DFT results

Crystal, Symmetry, Case, Functional, Net moment [μB per atom], measured
MnTaSe₃ (manganese tantalum selenide), P2₁/m, at 1 GPa, rVV10, 0.00, -
Fe-Sn compound Fe₃Sn, P6₃/mmc, -, HISS, 2.11, "net moment 1.7 μB/atom (at 2 K, by SQUID magnetometry, on a single crystal)"